Compound, Symmetry, Case, Method, Average volume per atom [A^3/atom], experiment
Sc2PtIn, Fm-3m, -, r²SCAN, 20, -
MgIr2P2, I4/mmm, -, r²SCAN, 15, -
CaP2O6, C2/c, -, r²SCAN+rVV10, 13, "CaP2O6 (Cc): volume = 12.78 Å³/atom (273 K, diffraction)"
GaAl3N4, P63mc, -, rev-vdW-DF2, 11, -
HfMnHg4, P4/nmm, -, r²SCAN, 22, -
HfZr2WC4, P63/mmc, -, r²SCAN, 12, -
MnO(SeO4), C2/c, -, r²SCAN+U+rVV10, 12, -
Ca4Ni3O10, P21/c, -, r²SCAN, 11, -
AgMg2ScTe4, I-42m, -, r²SCAN, 34, -
Mg16Co3O19, R-3, -, HSE, 9, -
pyrite-type IrO2, -, -, r²SCAN, 10, IrO2 (P42/mnm): volume = 10.68 Å³/atom (diffraction)
CoOsGe2, P21, -, r²SCAN, 14, -
Ba2PdPt, P-3m1, -, r²SCAN, 31, -
ThAl4C4, I4/m, -, r²SCAN+rVV10, 12, -
Hg3Ga2S6, P21, no spin, r²SCAN, 24, -
RbLa2InO5, Pnma, -, r²SCAN, 17, -